How well do first-principles methods describe Sr2ZnGe2OS6 (P-421m)?

Density
- calculated, r2SCANh: 3.57 g/cm³
- calculated, HSE06: 3.538 g/cm³
- calculated, r²SCAN: 3.57 g/cm³
- calculated, r2SCAN+rVV10: 3.62 g/cm³
- measured: 3.588 g/cm³ (tetragonal, X-ray density)
- measured: 3.56 g/cm³ (tetragonal, X-ray density)

Lattice constant c
- calculated, HSE06: 6.22 Å
- calculated, r²SCAN: 6.204 Å
- measured: 6.181 Å (single crystal, 296 K, single-crystal X-ray diffraction)
- measured: 6.198 Å (tetragonal)
- measured: 6.184 Å (293 K, diffraction)